Ti2HfCN2 in I4mm was studied in SevenNet-l3i5 (machine-learned potential), where its bulk modulus equals 257 GPa. wurtzite cadmium(II) sulfide in P6_3mc (pressure: 1.5 GPa) was studied in LDA, where its calculated smallest direct gap equals 1.060 eV. In experiments on CdS (hexagonal, P63mc) at ambient pressure, the band gap is 2.42 eV. Within revTPSS, Sr2Bi in I4/mmm is found to have an energy of formation of -0.81 eV/atom. In2ScN3 in P-3m1 was studied in PBEsol, where its hole mass (harmonic mean over directions) equals 0.404 m_e, its shear modulus (Hill average) equals 109.9 GPa, its Young's modulus (Hill average) equals 276.4 GPa, its elastic constant C11 equals 364.5 GPa and its elastic constant C12 equals 112.5 GPa. Within PET-OMAD-S (machine-learned potential), L12 PtCu3 (pressure: 3 GPa) is found to have a volume of 12.1 Å³/atom. Within optB88-vdW, NbC (niobium(IV) carbide) in P-6m2 (at the lattice parameters of NbN) is found to have a density of states within about 0.2 eV of the Fermi level of 0.735 states/eV per atom and a mean Fermi velocity of 4.062 10⁵ m/s. Pt (platinum) in Fm-3m (pressure: 10 GPa) was studied in LDA, where its density of states within about 0.2 eV of the Fermi level equals 1.649 states/eV per atom, its mean Fermi velocity equals 4.677 10⁵ m/s, its Drude plasma energy (mean over directions) equals 9.337 eV and its resistivity times mean free path, ρλ (mean over directions) equals 3.322 10⁻¹⁶ Ω m². When Pt (Fm-3m) at ambient pressure is measured, the plasma energy is 6.6 eV (300 K, infrared Drude fit). Within r2SCAN, rock-salt barium monotelluride in Fm-3m (uniaxial [001] strain of +0.75%) is found to have a calculated band gap of 1.96 eV. face-centered cubic iridium was studied in PBE, where its density of states within about 0.2 eV of the Fermi level equals 0.961 states/eV per atom, its mean Fermi velocity equals 7.580 10⁵ m/s, its Drude plasma energy (mean over directions) equals 10.38 eV and its resistivity times mean free path, ρλ (mean over directions) equals 3.746 10⁻¹⁶ Ω m². As measured, Ir (Fm-3m) has a product of resistivity and mean free path of 3.8 10⁻¹⁶ Ω m² (film, 295 K, by Fuchs' model, Fuchs-Sondheimer fit of resistivity against thickness). ZrO2 (zirconium oxide) in P4_2/nmc (+3% (001) biaxial strain, out-of-plane dimension fixed) was studied in HSE06@PBE, where its calculated band gap equals 5.56 eV. Experimentally, unstrained ZrO2 (tetragonal, P42/nmc) has a band gap of 5.8 eV. Within PBEsol+SOC, B1 hafnium(III) nitride is found to have a calculated band gap of 0.00 eV. Experimentally, it has a band gap of 0 eV (a metal, no gap). rock-salt CaO in Fm-3m was studied in LDA, where its volume equals 13.1 Å³/atom. Experiment gives it a volume of 13.94 Å³/atom (298 K, diffraction). Within LDA, α-LiAlO2 in R-3m (+2.25% shear strain between [0001] and [1-100]) is found to have a calculated smallest direct gap of 6.457 eV. Within LDA, ScInN2 in R-3m is found to have a volume of 11.5 Å³/atom. Hf3TiC4 in Pm-3m was studied in PBE, where its volume equals 12.1 Å³/atom. Within spline MEAM (force field), bcc wolfram (-3% (001) biaxial strain) is found to have an energy relative to the unstrained cell of 55.47 meV/atom and a mean in-plane stress, positive in tension of -18.67 GPa.